Calculated properties

According to MACE-MPA-0 (machine-learned potential), Nb$_{6}$W in C2/m (remark: without LO-TO splitting) has a highest-frequency Γ mode without LO–TO splitting of 220 cm-1. At the DFT-PBEsol level, AgHf$_{2}$Mo in P4/mmm shows an E$_{form}$ of -0.12 eV/atom. At the DFT-PBEsol level, AgGa$_{2}$SnSr in Imm2 (remark: without LO-TO splitting) shows a highest-frequency Γ mode without LO–TO splitting of 207 cm-1. According to MACE-MPA-0 (machine-learned potential), Cu$_{7}$Sn in Fm-3m has an E$_{form}$ of 0.03 eV/atom. At the revTPSS level, ordered Sn$_{0.5}$Ge$_{0.25}$Si$_{0.25}$ in P-4m2 ((001) plane strained biaxially by -0.5%) shows a total energy per atom referenced to zero strain of 0.393 meV atom⁻¹ and a ⟨σ$_{∥}$⟩ (tension positive) of -0.468 GPa. According to DFT-PBEsol, B19 IrW in Pmma ((100) plane strained biaxially by +0.75%) has an electronic density of states near the Fermi level (within about 0.2 eV) of 0.624 states/eV per atom, a Fermi-surface average of v$_{F}$ of 5.721 10⁵ m/s, a total energy per atom referenced to zero strain of 3.639 meV atom⁻¹ and a ⟨σ$_{∥}$⟩ (tension positive) of 5.141 GPa. At the DFT-PBEsol level, Lu$_{2}$O$_{2}$S in P6$_{3}$/mmc shows a static refractive index n(0) averaged over directions of 2.331 and a refractive index difference n$_{e}$ − n$_{o}$ of -0.026. According to DFT-PBEsol, Nb$_{3}$Ru in P4/mmm (remark: without LO-TO splitting) has a highest-frequency Γ mode without LO–TO splitting of 244 cm-1. According to DFT-PBEsol, CsRb5OTe2 in Cm has an E$_{form}$ of -1.02 eV/atom. At the DFT (LDA) level, Br$_{6}$Ge$_{2}$Pb in C2/m (remark: doubtful: it relaxed to a cell whose proportions differ from the given one's by over 8%) shows a θ$_{D}$ from the mean sound velocity of 110.9 K. According to DFT (r2SCAN), Rh$_{9}$TiV$_{2}$ in P-3m1 has a computed band gap of 0.00 eV. According to BEEF-vdW, CuGa$_{2}$HfPd in I-4m2 has an E$_{form}$ of -0.30 eV/atom. At the DFT (r2SCAN) level, Rh$_{2}$ZnZr in Fm-3m shows an intrinsic resistivity at 300 K of 14.6 μΩ·cm. At the DFT (LDA) level, CoNiPt in Imm2 (remark: doubtful: it includes the strain energy of another functional's geometry) shows an E$_{form}$ of -0.04 eV/atom. Measurements on In (I4/mmm) find a volume of 26.02 Å³/atom (diffraction). According to DFT-PBEsol, In in P6$_{3}$/mmc (initially P63/mmc) has an atomic volume of 25.6 Å³ per atom. As measured, Ag2O3 (Fdd2) has a volume of 12.36 Å³/atom (diffraction). At the DFT (r2SCAN) level, Ag$_{2}$O$_{3}$ in Fdd2 shows an atomic volume of 12.5 Å³ per atom.